DFT results

CaSc2O4 [P-6] by r2SCAN => volume 11.9 Å^3/atom [lab value: CaSc2O4 (Pnma): volume 12.20 Å³/atom (diffraction)]